DFT results

[DFT (PBEsol)] Sn4SSe2Te [P4mm]: volume = 27.2 Å³/atom
[HSE06+D3] BiSeBr [P63mc], +1.5% biaxial strain in the (0001) plane: theoretical smallest direct gap = 2.004 eV, strain energy per atom = 2.913 meV atom⁻¹, average of the two in-plane principal stresses (tension taken as positive) = 0.954 GPa; vs measured: BiSeBr (Pnma): smallest direct gap = 1.54 eV (film, room-temperature photoluminescence peak)
[DFT (PBEsol)] In2Ga2S5Se [C2]: enthalpy of formation = -0.53 eV atom⁻¹
[HSE06 hybrid DFT] ZrO2 [P42/nmc], +1% biaxial strain in the (100) plane: theoretical band gap = 5.69 eV; vs measured: unstrained ZrO2 (tetragonal, P42/nmc): band gap = 5.8 eV
[DD-RSH-CAM] HfTiGe2O8 [Pmmm]: theoretical smallest direct gap = 4.229 eV
[DFT (PBEsol)] Mg2Cd4S3Se3 [Cm]: transverse wave speed cT in a polycrystalline solid = 2.579 km/s, θD^el = 313.4 K
[DFT-LDA] Sc2SbBi [P63/mmc], at 1.5 GPa: near-Fermi-level density of states (DOS, window half-width ≈ 0.2 eV) = 0.243 states/eV per atom
[DFT (PBEsol)] CaIn2Te4 [I4/m]: enthalpy of formation = -0.58 eV atom⁻¹
[r2SCAN meta-GGA] Sr2Mg4BiSb3 [Amm2] (remark: doubtful): orientationally averaged effective hole mass (harmonic average) = 0.327 m_0
[r2SCAN meta-GGA] TiTaWRu [P4mm]: enthalpy of formation = -0.38 eV atom⁻¹
[HSE06+D3(BJ)] Sn2TeSe2S4 [C2]: volume = 23.3 Å³/atom
[DFT (PBEsol)] Li2ScO2F [P-3m1]: theoretical smallest direct gap = 4.750 eV
[DFT (PBEsol)] MgCa2F6 [P-31m], -3% uniaxial strain along [0001]: volume = 13.2 Å³/atom
[SevenNet-0 (machine-learned potential)] ZnCdH2O2F2 [Pm]: volume = 10.7 Å³/atom
[PET-OMAD-S (machine-learned potential)] La2SrSnO6 [R-3]: lowest zone-center optical phonon frequency (negative if imaginary) = 106.4 cm-1
[DFT (PBEsol)] Pb3S2Se [C2/c]: theoretical smallest direct gap = 0.190 eV
[DFT-LDA] Sb3O4Br [P4/mmm]: orientationally averaged effective hole mass (harmonic average) = 1.288 m_0
[vdW-DF3-opt2] Ni2SnSb [P-6m2], -1.2% biaxial strain in the (0001) plane: volume = 16.8 Å³/atom
[DFT (PBEsol)] Co2MoSi3 [P-4m2]: volume = 13.3 Å³/atom
[HSE06 hybrid DFT] HfZrLi2 [P4mm]: B0 = 36 GPa
[HSE06 hybrid DFT] Sr2Ca2Zn2P2BiSb [Cm]: enthalpy of formation = -0.97 eV atom⁻¹
[DFT (PBEsol)] Li3PTeSe3 [Cm]: lowest zone-center optical phonon frequency (negative if imaginary) = 35.83 cm-1, average electronic part of the relative permittivity = 6.275, orientationally averaged refractive index in the long-wavelength limit = 2.505
[r²SCAN+D3(BJ)] orthorhombic SiSe2: volume = 28.0 Å³/atom; vs measured: volume = 28.28 Å³/atom (diffraction)
[HSE06+D3(BJ)] BrF3 [Cmc21]: lowest zone-center optical phonon frequency (negative if imaginary) = 54.93 cm-1